Formula & Space group & System & Functional & Remark & Result & experimental value \\
\hline
SnTi2(11-20) & P63/mmc & slab thickness = 7.0 Å & DFT-PBEsol & - & work function φ 4.34 eV & - \\
cubic GeTe & Fm-3m & (100) surface, 18.0 Å film & PET-MAD-S 1.6 (machine-learned potential) & - & surface energy per unit area 0.06 J/m² & - \\
VBiC2 & P63mc & 2D slab, 1L & DFT (LDA) & doubtful & valence band maximum below the vacuum level 6.29 eV & - \\
WZnBa2O6 & Fm-3m & neutral W on the Zn site (W_Zn), calculated in a cell of 40 atoms & DFT-r2SCAN & doubtful: two programs disagree under PBEsol & largest local spin magnetic moment μ_spin 1.416 μB & - \\
NiCo2Si6(100) & I4/mmm & slab thickness = 5.6 Å & DFT-PBEsol & - & surface energy per unit area 1.90 J/m² & - \\
AuPd & R-3m & - & r²SCAN+rVV10 & doubtful & electronic density of states near the Fermi level (within about 0.4 eV) 0.583 states/eV per atom & - \\
Ta3NbC4 & Pm-3m & V substituting for Nb, 1 in 4 & optB88-vdW & - & electronic density of states near the Fermi level (within about 0.4 eV) 0.365 states/eV per atom & - \\
Fe2PtNi & Cmmm & - & DFT-PBE & - & electronic density of states near the Fermi level (within about 0.4 eV) 0.765 states/eV per atom; degree of spin polarisation around EF -46.45 %; largest local spin magnetic moment μ_spin 2.754 μB & - \\
stishovite (SiO2) & - & - & B3LYP & - & computed largest gap near EF 8.016 eV; computed highest occupied to lowest unoccupied eigenvalue gap 8.016 eV & optical gap 8.75 eV (single crystal, 290 K, optical absorption threshold) \\
TaAs2(100) & C2/m & slab thickness = 8.1 Å & PET-OMat-S (machine-learned potential) & - & surface energy per unit area 1.22 J/m² & - \\
Al2Pt(100) & I4/mcm & slab thickness = 12.2 Å & DFT-r2SCAN & - & electronic density of states near the Fermi level (within about 0.2 eV) 0.374 states/eV per atom & - \\
TiMoAl6 & C2/m & - & PET-OMat-S (machine-learned potential) & - & bulk modulus B0 121 GPa & - \\
willemite-II Si3N4 & I-43d & Al on the Si site (Al_Si), Al doping level: 8.33% & BLYP & - & net spin magnetic moment per cell 0.997 μB; largest local spin magnetic moment μ_spin 0.066 μB & - \\
PtIr3(0001) & P63/mmc & slab thickness = 6.7 Å & rVV10 & doubtful: it includes the strain energy of another functional's geometry & surface energy per unit area 1.90 J/m² & - \\
rhombohedral BN & - & 2D slab, 3 ML & r²SCAN+rVV10 & - & computed band gap Eg 4.80 eV & BN (R3m): optical gap 6.15 eV (film, 1 layer, 4 K, deep-UV reflectance contrast) \\
ordered Ga0.2Al0.8P & I-4m2 & - & DFT-PBE & - & static k value 10.9 & - \\
Hg3S2Se(010) & Cm & slab thickness = 19.0 Å & DFT-HSE06 & - & computed minimum direct band gap 0.809 eV & - \\
AlFe & Pm-3m & (110) surface, 4.0 Å film & MEAM (force field) & - & surface energy per unit area 1.55 J/m² & - \\
CuCdHfSnO6 & R3 & - & DFT-HSE06 & - & largest local spin magnetic moment μ_spin 0.673 μB & - \\
NbZrN2(11-20) & P-6m2 & slab thickness = 6.1 Å & DFT-PBE & - & work function φ 3.74 eV & - \\
ZnSe & I-4m2 & neutral interstitial O atom (O_i), 32-atom supercell at +1.2% (001) epitaxial strain & HSE06@PBE & - & computed largest gap near EF 2.296 eV; computed highest occupied to lowest unoccupied eigenvalue gap 2.296 eV & undoped ZnSe (sphalerite, F-43m): band gap 2.58 eV (at Γ) \\
RuCoNi2Si8 & P4/mmm & Au substituting for Ni, 1 in 4 & DFT-PBE & - & electronic density of states near the Fermi level (within about 0.4 eV) 0.265 states/eV per atom & - \\
HgP4 & P21/c & (010) surface, 7.8 Å film & PBE0@PBE & - & computed minimum direct band gap 1.833 eV & - \\
Si5C2Ge3 & I-4m2 & (100) surface, 7.2 Å film & DFT-PBEsol & - & surface energy per unit area 1.10 J/m² & - \\
SnHfS3Se & Cm & 2D slab, 2 ML & DFT-PBE & doubtful & E_vac − E_CBM 6.41 eV & - \\
Ag2La & Fd-3m & neutral Ag self-interstitial (Ag_i), supercell size: 24 atoms, chemical potential limit: Ag-rich & PET-OMAD-S (machine-learned potential) & - & defect formation enthalpy ΔHf 1.97 eV & - \\
CuSnO2 & P4mm & 2D slab, 4 ML & r²SCAN+D3(BJ) & doubtful & electronic density of states near the Fermi level (within about 0.2 eV) 0.263 states/eV per atom & - \\
CdZnMgO3 & Cm & - & DFT (LDA) & doubtful: it includes the strain energy of another functional's geometry & MgZn2O3–MgCd2O3 mixing energy (P3m1 endmembers as reference) 0.735 meV/atom & - \\
zinc-blende GaP & F-43m & - & DFT-PBEsol & - & computed largest gap near EF 1.503 eV; computed highest occupied to lowest unoccupied eigenvalue gap 1.503 eV & band gap 2.24 eV (sphalerite, 298 K) \\
ordered Ga0.5Al0.25In0.25P & Pm & - & MACE-MPA-0 (machine-learned potential) & - & GaAlP2–GaInP2 mixing energy (Pm endmembers as reference) 12.86 meV/atom & - \\
Ni3Sn2Bi2 & C2/m & - & PET-OMat-S (machine-learned potential) & - & formation energy -0.07 eV per atom & - \\
CoSi2 & - & (111) film, about 9 Å thick & DFT-PBEsol & - & work function φ 5.20 eV & - \\